Computed values

Heusler Co₂TiSi; DFT-LDA; magnetic moment 0.36 Bohr magnetons per atom [measured: saturation moment per atom = 0.49 μB (L2_1 Heusler, 5 K, SQUID magnetometry)]
delafossite palladium cobalt oxide in R3̄m; HSE06+D3; ΔE_f -1.03 eV/atom
chalcopyrite LiGaTe2 in I-42d; BLYP; cell length a 6.513 Å; c lattice constant 12.317 Å [measured: a = 6.338, c = 11.701 Å (chalcopyrite, 300 K, powder XRD)]
monoclinic Pb₂Nb₂O₃(SeO₃)₄ in C2/c; RPBE; cell length a 27.199 Å; b 7.414 Å; c lattice constant 8.146 Å; lattice angle β 94.40 degrees
cubic thallium monoiodide; r2SCAN+D4; volume 38.3 A^3/atom [measured: volume = 36.99 Å³/atom (diffraction)]
corundum-type Mg₄Nb₂O₉; PBE+D3; static ε_r 13.9 [measured: static permittivity = 11 (ceramic, microwave frequency)]
monoclinic CuF2 in P21/c; r2SCAN+U (remark: in its own antiferromagnetic order); magnetic moment 0.00 Bohr magnetons per atom
orthorhombic tetraindium tritelluride in Pnnm; r2SCAN+rVV10; ΔE_f -0.38 eV/atom [measured: formation enthalpy = -235.5 kJ/mol, or -0.3487 eV/atom (powder, 298.15 K, bomb calorimetry of the reaction with Te to InTe)]
cubic silicon(IV) iodide in Pa3̄; DFT-LDA; ΔE_f -0.30 eV/atom [measured: formation enthalpy = -189.5 kJ/mol (298 K)]
cubic PrFe₄P₁₂ in Im3̄; HSEsol (remark: 4f moments left out); Fe spin magnetic moment m_s 0.08 μB
tetragonal GdAg₂ in I4/mmm; r2SCAN meta-GGA; Gd spin magnetic moment m_s 7.15 μB
olivine dicobalt silicate; DFT-LDA; ΔE_f -1.72 eV/atom [measured: formation enthalpy = -1412 kJ/mol (olivine, 298.15 K)]
CsCl-type YAu; MS2; cell length a 3.570 Å [measured: a = 3.559 Å (CsCl type, 298 K)]
KEuGeS4 in P21; revPBE; ΔE_f -1.08 eV/atom
orthorhombic corrosive sublimate in Pnma; LAK; calculated minimum direct band gap 3.25 eV [measured: optical gap = 4.45 eV (300 K, optical absorption edge)]
rhombohedral cesium tribromogermanate in R3m; DFT (PBE); ΔE_f -1.14 eV/atom
beta-palladium monohydride; r2SCAN+rVV10; compression modulus 196 GPa [measured: bulk modulus = 159 GPa (X-ray diffraction to 100 GPa)]
tetragonal La₃Si₂ in P4/mbm; B3LYP; magnetic moment 0.00 Bohr magnetons per atom
olivine lithium nickel phosphate; r2SCAN+D4 (remark: in its own antiferromagnetic order); magnetic moment 0.00 Bohr magnetons per atom
UN in Fm-3m; DFT (PBE); U spin magnetic moment m_s 1.04 μB [measured: ordered moment = 0.75 μB (NaCl type, for U, 0 K, neutron diffraction)]
AlBr3 in P21/c; HSE06+D3; cell length a 7.395 Å; b 6.876 Å; c lattice constant 9.997 Å; lattice angle β 96.56 degrees
ErPdBi in F-43m; r2SCAN meta-GGA; compression modulus 90 GPa
dwornikite (NiSO₄·H₂O); B3LYP, Reuss's bound, as under hydrostatic pressure; compression modulus 57 GPa [measured: bulk modulus = 60 GPa (monoclinic kieserite type (alpha), high-pressure crystallography)]
γ-CuI in F-43m; RPBE; compression modulus 31 GPa [measured: bulk modulus = 35.5 GPa]
barringerite (diiron phosphide); LAK; Fe spin magnetic moment m_s 3.14 μB [measured: ordered moment = 1.7 μB (single crystal, for Fe, 77 K, polarized neutron diffraction at liquid-nitrogen temperature)]
hexagonal dinickel phosphide; PBE+D3; Ni spin magnetic moment m_s 0.00 μB
Ni3Sn-type lanthanum trialuminide; vdW-DF3-opt2; cell length a 6.659 Å; c lattice constant 4.593 Å [measured: a = 6.662, c = 4.609 Å (hexagonal, Mg3Cd type)]
Bi3O4Cl in C2/c; r2SCAN meta-GGA; atomisation energy per atom 3.76 eV/atom
Tl3PS4 in Pnma; rVV10; cell length a 8.880 Å; b 10.888 Å; c lattice constant 9.100 Å [measured: a = 8.733, b = 10.849, c = 8.959 Å (diffraction, on the paper's own axes)]
orthorhombic antimony selenide iodide in Pnma; LAK; ΔE_f -0.30 eV/atom [measured: formation enthalpy = -77.31 kJ/mol (powder, 298 K, electromotive force)]
rhombohedral sodium metaborate in R3̄c; r2SCAN0; calculated band-gap energy 7.20 eV
orthorhombic Ag₈GeS₆; vdW-DF-cx (remark: it relaxed far from the starting structure); calculated band-gap energy 0.53 eV [measured: band gap = 1.39 eV (single crystal, photocurrent quantum yield spectra)]